BeMgO2 (I-42d) by DD-r²SCANH -> computed smallest direct gap 8.264 eV
tetragonal Pb<sub>3</sub>Cd<sub>2</sub>S<sub>5</sub> (I4/mmm) by DFT-HSE06 -> computed smallest direct gap 1.212 eV, hole mass (harmonic mean over directions) 0.256 m_e
tetragonal Cu<sub>2</sub>InBS<sub>4</sub> (I-4) by GW (G₀W₀@HSE06) -> computed smallest direct gap 2.364 eV
tetragonal SrTe<sub>3</sub> (P-42<sub>1</sub>m) by DFT-HSE06 -> computed smallest direct gap 1.590 eV
α-tellurium dioxide, biaxially strained by +2% in the (001) plane by DFT-PBEsol -> computed smallest direct gap 2.855 eV [measured: unstrained TeO2 (alpha-TeO2 (paratellurite), P41212): smallest direct gap 3.79 eV (powder, diffuse reflectance spectroscopy)]
BeCdSnO4 (I-4) by PBEsol+D3(BJ) -> computed smallest direct gap 1.650 eV
tetragonal magnesium telluride (P4<sub>2</sub>/mnm), -1% [100] uniaxial strain by DFT-r2SCAN -> computed smallest direct gap 3.098 eV [measured: unstrained MgTe (zincblende, F-43m): band gap 3.4 eV (direct, low temperature)]
monoclinic AgAl<sub>2</sub>S<sub>3</sub>I (Cm) by DFT-HSE06 -> computed smallest direct gap 2.916 eV